1. CdMgTe$_2$ (space group No. 164), superlattice with 3/3 periodicity: r²SCAN volume 27.4 Å³ per atom
2. RuPdBaSiGe (space group No. 21), superlattice with 1/1 periodicity: PBEsol volume 20.4 Å³ per atom
3. In$_2$Cu$_2$PtPdZr$_2$ (space group No. 115), superlattice with 1/1 periodicity: optPBE-vdW volume 17.8 Å³ per atom
4. monoclinic BiBaO$_3$ (space group No. 12): HSE06 volume 16.4 Å³ per atom; vs experiment: volume 16.42 Å³/atom (diffraction)